Computed values

crystal	space group	case	theory	remark	result	measured
SrMnO3	Pm-3m	-	RPBE	not the ground state	computed electronic band gap 0.00 eV	SrMnO3 (4H hexagonal perovskite, P63/mmc): band gap 2.5 eV (film, UV-Vis transmission)
BaSr2Hf3O9	P-3m1	-	AM05	-	harmonic average of the effective mass of holes over crystal directions 1.217 m0	-
Rb₃CsCl₃I	#221	uniaxially strained by -2% along [110]	LDA	-	cell volume per atom 37.3 Å³ per atom	-
WS₃	#221	-	vdW-DF-C09	-	DOS within ~0.2 eV of EF 0.630 states/eV per atom; average Fermi velocity 5.568 10⁵ m/s	-
Ga₂SeS	#31	-	GGA-PBE	-	density 4.087 g cm⁻³; mean NN distance 2.417 Å; lattice parameter along the a axis 3.793 Å; cell length b 9.279 Å; c-axis length 5.784 Å; average of the 4 shortest interatomic distances from the Ga site 2.438 Å	-
AgNiAsCl	#160	(0001) in-plane biaxial strain of +1.5%, no out-of-plane cell relaxation	GGA-PBEsol	-	mean NN distance 2.405 Å; d_min(Ni–first shell) 2.314 Å; d_max from Ni to its first coordination shell 2.518 Å	-
CuVS₂	#164	-	GGA-PBE	not the ground state	total magnetic moment per atom 0.49 Bohr magnetons per atom	-
HfWTi₃C₅	#160	-	PET-OMAD-S (machine-learned potential)	-	bulk elastic modulus 258 GPa	-
CdMnO2	R-3m	+2.25% biaxial strain in the (0001) plane, other dimensions held	revPBE	not the ground state	max. atomic spin moment ms 4.393 μB	-
MgZnS₂	#8	biaxial ε∥ = -1.2%, (001) plane	r²SCAN	-	lattice parameter along the a axis 6.697 Å; cell length b 11.60 Å; c-axis length 6.410 Å; density 3.078 g cm⁻³; mean NN distance 2.352 Å; d_min(Zn–first shell) 2.318 Å	-
Bi₂O₂Se	#160	-	rev-vdW-DF2	-	cell volume per atom 20.1 Å³ per atom	Bi2O2Se (I4/mmm): volume 18.49 Å³/atom (diffraction)
AlBP₂	#156	(0001) in-plane biaxial strain of +2%, no out-of-plane cell relaxation	GGA-PBE	-	harmonic average of the effective mass of holes over crystal directions 0.417 m0	-
GeNbAsO₆	#149	-	GGA-PBE	-	wavenumber of the lowest-lying optical phonon at the Brillouin zone centre (negative if imaginary) -112.2 1/cm	-
ZnGeN₂	#160	-	MACE-MPA-0 (machine-learned potential)	-	Hill shear modulus 76.49 GPa; Young's modulus (Voigt–Reuss–Hill average) 195.5 GPa; elastic constant C11 278.4 GPa; elastic constant C12 92.99 GPa; elastic constant C13 69.50 GPa; elastic constant C33 301.0 GPa	-
orthorhombic YNiO₃	-	-	PBE+U	-	lattice parameter along the a axis 5.603 Å; cell length b 7.488 Å; c-axis length 5.222 Å	-
Fe₇Ni	#229	biaxial ε∥ = +0.8%, (111) plane	EAM (force field)	-	cell volume per atom 11.6 Å³ per atom	-
ZrGeSiO₆	#3	-	SevenNet-0 (machine-learned potential)	-	cell volume per atom 18.8 Å³ per atom	-
Co₇Ge₄	#187	-	LDA	-	total magnetic moment per atom 0.15 Bohr magnetons per atom	-
Sn₂GeSiO₈	#65	biaxial ε∥ = +3%, (001) plane	rigid-ion Morse (force field)	-	cell volume per atom 10.8 Å³ per atom	-
Pb₂ZrTiO₆	#99	-	HSE06	-	computed electronic band gap 2.94 eV	-
Ga₂NP	#187	at the lattice parameters of Al₂NP	LDA	-	DOS within ~0.2 eV of EF 0.047 states/eV per atom	-
Pb₇SeTe₆	#12	biaxial ε∥ = -0.8%, (001) plane	GFN1-xTB (tight binding)	-	cell volume per atom 29.2 Å³ per atom	-
CoPt₃Ni₂	#12	biaxial ε∥ = -1.5%, (001) plane	GGA-PBEsol	-	DOS within ~0.2 eV of EF 1.231 states/eV per atom; electron spin polarization in an energy window around EF -60.42 %; max. atomic spin moment ms 1.902 μB; strain-induced change in total energy 7.566 meV per atom; avg. in-plane stress (+ = tension) -6.286 GPa	-
C15 NbCo2	Fd-3m	-1.5% biaxial strain in the (001) plane	PET-OMat-S (machine-learned potential)	-	cell volume per atom 12.4 Å³ per atom	unstrained NbCo2 (Fd-3m): volume 12.95 Å³/atom (diffraction)